Simulation summary

We ran r2SCAN on Ni2HfGe2 in I4/mmm and found that its volume is 14.4 Å³ per atom. We ran PBEsol on BaSr2Zn3O6 in C2 and found that its volume is 15.5 Å³ per atom. We ran r2SCAN+rVV10 on SO3 in P21/c (+3% biaxial strain in the (010) plane) and found that its volume is 13.4 Å³ per atom. In experiments on unstrained SO3 (P21/c), the volume is 13.78 Å³/atom (diffraction). We ran r2SCAN on LiCuAl2Se4 in I-42m and found that its volume is 22.1 Å³ per atom.